Within r²SCAN, C_{i}^{0} in NiCoFe2B2 in Fmm2, orthorhombic (36-atom supercell) is found to have an electronic density of states near the Fermi level (within about 0.4 eV) of 0.590 states/eV per atom, a spin polarization near the Fermi level of -50.70 %, a net magnetic moment of the simulation cell (spin only) of 35.18 μ_B and a largest on-site spin moment of 2.309 μ_B.

Within GGA-PBEsol, a neutral As vacancy in SrAg4AsSb in R3m (28-atom cell) is found to have an electronic density of states near the Fermi level (within about 0.4 eV) of 0.247 states/eV per atom.

Ba2Si3Ge in Imm2, orthorhombic was studied in GGA-PBEsol, where its electronic density of states near the Fermi level (within about 0.4 eV) equals 0.331 states/eV per atom and its ΔE_mix vs. I41/amd BaGe2 and I41/amd BaSi2 equals 5.551 meV atom⁻¹.

Within r²SCAN, C_{i}^{0} in CoTe2 in Pnnm, orthorhombic (24-atom supercell) is found to have an electronic density of states near the Fermi level (within about 0.4 eV) of 0.669 states/eV per atom.

F_{O} (next to 2 Re) in ReWO6 in P4/mmm, tetragonal (on 1 of 24 sublattice sites) was studied in GGA-PBE, where its electronic density of states near the Fermi level (within about 0.4 eV) equals 0.210 states/eV per atom.

CrW2NbP2 in P4mm, tetragonal was studied in GGA-PBE, where its electronic density of states near the Fermi level (within about 0.4 eV) equals 0.551 states/eV per atom.

Al in Fm-3m was studied in GGA-PBEsol, where its electronic density of states near the Fermi level (within about 0.4 eV) equals 0.408 states/eV per atom, its ħω_p (directional average) equals 12.45 eV and its mean ρ0 × λ over crystal directions equals 5.019 10⁻¹⁶ Ω m². Experiment gives it a plasma energy of 15.1 eV (Drude plasma energy) and a product of resistivity and mean free path of 7.6 10⁻¹⁶ Ω m² (single crystal, by Fuchs' model, residual resistivity against thickness).

Sn2Mn in I4/mcm, tetragonal was studied in AM05, where its electronic density of states near the Fermi level (within about 0.4 eV) equals 0.660 states/eV per atom, its spin polarization near the Fermi level equals -27.22 % and its largest on-site spin moment equals 2.392 μ_B. In the lab, Sn2Mn (I4/mcm) shows an ordered moment of 2.33 μB (for Mn).

Within GGA-PBEsol, Ga_{Si} in TiGeSi in F222, orthorhombic (on 1 of 12 sublattice sites) is found to have an electronic density of states near the Fermi level (within about 0.4 eV) of 0.388 states/eV per atom.

Within r²SCAN, a neutral Ti vacancy in TiNbCo4 in F-43m (24-atom cell) is found to have an electronic density of states near the Fermi level (within about 0.4 eV) of 1.207 states/eV per atom, a spin polarization near the Fermi level of -14.61 % and a largest on-site spin moment of 1.675 μ_B.

Pt_{Se}^{0} in sudovikovite (PtSe2) (+2.4% biaxial strain in the (0001) plane, 27-atom supercell) was studied in GFN1-xTB (tight binding) (remark: doubtful: it relaxed to a cell whose proportions differ from the given one's by over 8%), where its electronic density of states near the Fermi level (within about 0.4 eV) equals 0.300 states/eV per atom.

Within r²SCAN, C substituting for B in YRu3B2 in P6/mmm (8.33% C) is found to have an electronic density of states near the Fermi level (within about 0.4 eV) of 0.619 states/eV per atom.

A neutral Y-on-Al antisite in YAlSi in Cmcm (36-atom cell) was studied in GGA-PBEsol, where its electronic density of states near the Fermi level (within about 0.4 eV) equals 0.373 states/eV per atom.

Within MS2, W_{V} in V2Ti3Si3 in P6_3/mcm, hexagonal (on 1 of 8 sublattice sites) is found to have an electronic density of states near the Fermi level (within about 0.4 eV) of 0.631 states/eV per atom.

ZrN in P6_3/mmc, hexagonal (biaxially strained by +0.8% in the (0001) plane) was studied in vdW-DF-C09, where its electronic density of states near the Fermi level (within about 0.4 eV) equals 0.255 states/eV per atom.

Re2VAl in F-43m, cubic was studied in GGA-PBE, where its electronic density of states near the Fermi level (within about 0.4 eV) equals 0.907 states/eV per atom and its ΔE_mix vs. Fm-3m AlRe3 and Fm-3m AlV3 equals -88.01 meV atom⁻¹.

Ba2SiGe3 in C2221 was studied in GGA-PBEsol, where its electronic density of states near the Fermi level (within about 0.4 eV) equals 0.357 states/eV per atom and its ΔE_mix vs. I41/amd BaGe2 and I41/amd BaSi2 equals 1.537 meV atom⁻¹.

Zr3ScB2C4 in Amm2 was studied in DFT-LDA, where its electronic density of states near the Fermi level (within about 0.4 eV) equals 0.277 states/eV per atom.

Within GGA-PBE, WTaS2Se2 in P3m1, trigonal is found to have an electronic density of states near the Fermi level (within about 0.4 eV) of 0.349 states/eV per atom.

Within vdW-DF-C09, PbGeSi in C2, monoclinic is found to have an electronic density of states near the Fermi level (within about 0.4 eV) of 0.299 states/eV per atom.

Within GGA-PBE, O_{i}^{0} in hexagonal TiB2 (24-atom supercell) is found to have an electronic density of states near the Fermi level (within about 0.4 eV) of 0.187 states/eV per atom.

Within DFT-LDA, Sb substituting for Te (next to 3 W) in SnWTe4 in P-6m2 (25% Sb) is found to have an electronic density of states near the Fermi level (within about 0.4 eV) of 0.668 states/eV per atom.

TiNbCN in P4/mmm was studied in r²SCAN, where its electronic density of states near the Fermi level (within about 0.4 eV) equals 0.369 states/eV per atom.

Within GGA-PBEsol, CoIr in P4/nmm is found to have an electronic density of states near the Fermi level (within about 0.4 eV) of 1.232 states/eV per atom, a spin polarization near the Fermi level of -32.70 % and a largest on-site spin moment of 1.773 μ_B.

Within RPBE, Bi2Te in P-3m1 (remark: doubtful) is found to have an electronic density of states near the Fermi level (within about 0.4 eV) of 0.528 states/eV per atom.

Within GGA-PBE, Al3Sc in P4/mmm, tetragonal (biaxially strained by -1.5% in the (001) plane) is found to have an electronic density of states near the Fermi level (within about 0.4 eV) of 0.327 states/eV per atom.

SnCo2V in Fm-3m, cubic was studied in SCAN (remark: doubtful), where its electronic density of states near the Fermi level (within about 0.4 eV) equals 0.573 states/eV per atom and its spin polarization near the Fermi level equals 95.16 %.

Ta_{Hf} in TiHf2N3 in Immm, orthorhombic (25% Ta doping) was studied in LAK, where its electronic density of states near the Fermi level (within about 0.4 eV) equals 0.366 states/eV per atom.

Within r²SCAN, C substituting for N in HfTiN2 in P-3m1 (25% C) is found to have an electronic density of states near the Fermi level (within about 0.4 eV) of 0.276 states/eV per atom.

Within DFT-LDA, H_{i}^{0} in Pb3La in P4/mmm, tetragonal (+1% biaxial strain in the (001) plane, 32-atom supercell) is found to have an electronic density of states near the Fermi level (within about 0.4 eV) of 0.613 states/eV per atom.

Within GGA-PBE, In_{Si} (site 1 of 5) in SnSi5Ge5C in Pm, monoclinic (on 1 of 10 sublattice sites) is found to have an electronic density of states near the Fermi level (within about 0.4 eV) of 0.121 states/eV per atom.

Within DFT-LDA, Sb_{Ge} (7-fold site) in NiPt5Ge3Si in Amm2, orthorhombic (on 1 of 9 sublattice sites) is found to have an electronic density of states near the Fermi level (within about 0.4 eV) of 0.388 states/eV per atom.